Within HSE06, Li2MgZnSb2 (Pmc21) is found to have a volume of 22 Å^3/atom. Within r²SCAN, Ca₃TlO (Pm3̄m, no. 221) is found to have a volume of 23 Å^3/atom. As measured, BaLa2ZnS5 (I4/mcm) has a volume of 24.20 Å³/atom (diffraction). Within r²SCAN, BaLa2ZnS5 (I4/mcm) is found to have a volume of 24 Å^3/atom. Na₂ZnTiO₄ (Pc, no. 7) was studied in r²SCAN, where its volume equals 14 Å^3/atom. Within r2SCAN+rVV10, InI₂F (P6₃/mmc, no. 194) is found to have a volume of 31 Å^3/atom. As measured, Ge2ON2 (Cmc21) has a volume of 13.68 Å³/atom (diffraction). Within r2SCAN+D4, Ge₂ON₂ (Cmc2₁, no. 36) is found to have a volume of 14 Å^3/atom. Within r2SCAN+rVV10, Na₃NdBi₄ (P4/mmm, no. 123) is found to have a volume of 29 Å^3/atom. Within r²SCAN, Li7Si2 (P6/mmm) is found to have a volume of 15 Å^3/atom. Within HSE06, CuScTe₂ (P2₁/m, no. 11) is found to have a volume of 26 Å^3/atom. Within r²SCAN, Li₂LuPd₂ (I4/mmm, no. 139) is found to have a volume of 17 Å^3/atom. Li₅InO₄ (I4̄2m, no. 121) was studied in r2SCAN+rVV10, where its volume equals 10 Å^3/atom. K₅Na₅Ga₂O₈ (Pmc2₁, no. 26) was studied in r²SCAN, where its volume equals 16 Å^3/atom.